Computed values

According to r2SCAN+rVV10, iron oxyfluoride (Pca2$_1$, No. 29) has a volume of 10.6 Å^3/atom. According to r2SCAN meta-GGA, VTcBr2Cl4 (C2) has a volume of 25.6 Å^3/atom. According to HSE06 hybrid DFT, BaAlSiH (P3m1, No. 156) has a volume of 21.0 Å^3/atom. At the r2SCAN+rVV10 level, BiHgO$_2$I (Pnma, No. 62) shows a volume of 23.6 Å^3/atom. According to r2SCAN meta-GGA, WMoPt2 (Pmm2) has a volume of 15.2 Å^3/atom. At the r2SCAN+rVV10 level, rhenium pentachloride (C222$_1$, No. 20) shows a volume of 23.7 Å^3/atom. According to r2SCAN+rVV10, PbGeTe$_2$ (R3m, No. 160) has a volume of 30.4 Å^3/atom. According to r2SCAN+rVV10, IF5 (I4) has a volume of 14.4 Å^3/atom. Experiment gives IF5 (C2/c) a volume of 15.91 Å³/atom (diffraction). At the HSE06 hybrid DFT level, Ni3O4 (Cmmm) shows a volume of 9.9 Å^3/atom. According to r2SCAN meta-GGA, V$_4$CN$_3$ (P6$_3$/mmc, No. 194) has a volume of 8.6 Å^3/atom. At the r2SCAN meta-GGA level, Mn3Zn2 (Cmcm) shows a volume of 14.3 Å^3/atom. According to r2SCAN meta-GGA, Gd$_4$Cd$_2$As$_5$ (P$\bar{3}$m1, No. 164) has a volume of 24.7 Å^3/atom. At the r2SCAN+rVV10 level, K$_2$FeSe$_2$ (Ibam, No. 72) shows a volume of 28.3 Å^3/atom. According to r2SCAN+rVV10, Se2S10 (Pnnm) has a volume of 26.4 Å^3/atom. According to r2SCAN+rVV10, lanthanum oxycarbonate (Cm, No. 8) has a volume of 14.0 Å^3/atom. At the HSEsol level, GaAl$_2$TeBr$_5$ (Pm, No. 6) shows a volume of 34.3 Å^3/atom. At the r2SCAN meta-GGA level, OsTeSe (Pca21) shows a volume of 20.0 Å^3/atom. According to r2SCAN meta-GGA, Sr4ZrRu3O12 (P21/c) has a volume of 12.6 Å^3/atom. According to DFT (PBE), Be$_{13}$C$_5$N$_2$ (I$\bar{4}$m2, No. 119) has a volume of 6.8 Å^3/atom. At the r2SCAN meta-GGA level, La$_4$O$_4$(O$_2$)F$_2$ (Pmm2, No. 25) shows a volume of 16.7 Å^3/atom. At the r2SCAN+rVV10 level, Sr$_3$Fe$_2$O$_5$Cl$_2$ (I4/mmm, No. 139) shows a volume of 15.2 Å^3/atom. Measurements on it find a volume of 15.40 Å³/atom (diffraction). According to HSEsol, Cs$_2$MgPt$_2$Se$_4$ (Fmmm, No. 69) has a volume of 29.9 Å^3/atom. At the r2SCAN+rVV10 level, Sn$_{16}$ICl$_8$F$_{55}$ (Pm, No. 6) shows a volume of 16.8 Å^3/atom. According to DFT (PBEsol), Sm$_5$CuBi$_3$ (P6$_3$/mcm, No. 193) has a volume of 27.0 Å^3/atom.